As1 Ga6 P4 Sb1 (C222, no. 21) by PET-OMAD-S (machine-learned potential) → average volume per atom 21.8 Å³ per atom
Ga6 Mo1 Nb1 (P4/mmm, no. 123), on the lattice of NbMoAl6 by OFR2 → calculated band gap 0.00 eV
Al7P2N3Sb2 (Cm) by r2SCAN meta-GGA → density 3.746 g cm⁻³, mean nearest-neighbour (NN) spacing 2.095 Å, cell parameter a 26.35 Å, b-axis lattice constant 3.534 Å, length of lattice vector c 5.207 Å, angle between the a and c axes of the conventional cell 101.2 degrees
beta-cristobalite SiO2 (I-42d, no. 122), -2.4% biaxial strain in the (100) plane by SCAN+rVV10 → average volume per atom 13.9 Å³ per atom [experiment: unstrained SiO2 (P3121): volume 12.56 Å³/atom (diffraction)]
Hf2 S5 Sn1 Te1 (P3m1, no. 156) by MS2 → DOS within ~0.2 eV of E_F 0.334 states/eV per atom
P1 Sr1 (P6_3/mmc, no. 194), started as wurtzite by PET-OMAD-S (machine-learned potential) → energy difference ΔE with respect to the C2/m phase 446.3 meV per atom
C8H2Cl4O4 (C2/m) by vdW-DF-cx (remark: doubtful) → direction-averaged hole mass m_h (harmonic mean) 4.466 m_0
Ga1 O4 V1 (C2/m, no. 12) by r2SCAN meta-GGA → average volume per atom 11.4 Å³ per atom
Sn3CdS4 (Pm-3m) by DFT (PBEsol) → DOS within ~0.2 eV of E_F 0.161 states/eV per atom
ordered Ba2Sn0.5Ge0.5Bi2 (Cm, no. 8), -1.2% biaxial strain in the (010) plane by DFT (PBEsol) → average volume per atom 36.3 Å³ per atom
Bi1 Br1 Nd1 O4 Sb1 (I4/mmm, no. 139) by MACE-MPA-0 (machine-learned potential) → average volume per atom 17.8 Å³ per atom
Al7 P6 Sb1 (Cm, no. 8) by HSE06 hybrid DFT → calculated band gap 1.21 eV
Fe3 Ni2 (P-3m1, no. 164) by PET-OMat-S (machine-learned potential) → G_Hill 22.18 GPa, Young's modulus (Voigt–Reuss–Hill average) 63.36 GPa, second-order elastic constant C11 184.9 GPa, second-order elastic constant C12 148.5 GPa, second-order elastic constant C13 100.0 GPa, second-order elastic constant C33 257.1 GPa [experiment: Fe0.60Ni0.40 (alloy, Fm-3m): shear modulus 72 GPa (paramagnetic-state modulus)]
α-SeO2 by r²SCAN+D3(BJ) → average volume per atom 14.5 Å³ per atom [experiment: volume 14.65 Å³/atom (173 K, diffraction)]
Ag2 Al2 Ni1 Rh1 (P4mm, no. 99), at 5 GPa by r2SCAN meta-GGA → average volume per atom 13.9 Å³ per atom
K2SiAsP (Ima2) by r²SCAN50 → calculated band gap 4.01 eV
Ta2Ni2GeSi (Pmc21) by vdW-DF2 → E_form -0.31 eV per atom
C10H2F2O2S2 (C2/c, no. 15) by rVV10 → E_form -0.32 eV per atom
Ni3 Se4 (Fd-3m, no. 227), +0.5% biaxial strain in the (001) plane by DFT-LDA → calculated band gap 0.00 eV [experiment: unstrained Ni3 Se4 (C2/m): band gap 0 eV (metallic, no gap)]
La1 Mn1 N1 P1 (P4/nmm, no. 129), +1.5% biaxial strain in the (001) plane by DFT-LDA → calculated band gap 0.00 eV
Hf1 N1 O2 Y1 (I2_12_12_1, no. 24) by DFT (PBEsol) → electron band mass 0.54 m_0
Al1 Ba1 O6 Ti2 (Cm, no. 8) by r2SCAN meta-GGA → cell parameter a 9.153 Å, b-axis lattice constant 5.615 Å, length of lattice vector c 5.312 Å, density 5.299 g cm⁻³, mean nearest-neighbour (NN) spacing 1.977 Å, angle between the a and c axes of the conventional cell 125.2 degrees
Bi1 I1 Sr2 (R-3m, no. 166) by r2SCAN meta-GGA → cell parameter a 4.918 Å, length of lattice vector c 23.68 Å, density 5.132 g cm⁻³, mean nearest-neighbour (NN) spacing 3.384 Å
Hf2 S8 Ta1 V1 (P3m1, no. 156) by vdW-DF2 → DOS within ~0.4 eV of E_F 0.412 states/eV per atom, spin polarization P close to the Fermi level 52.08 %, largest single-site spin moment (m_max) 1.224 μ_B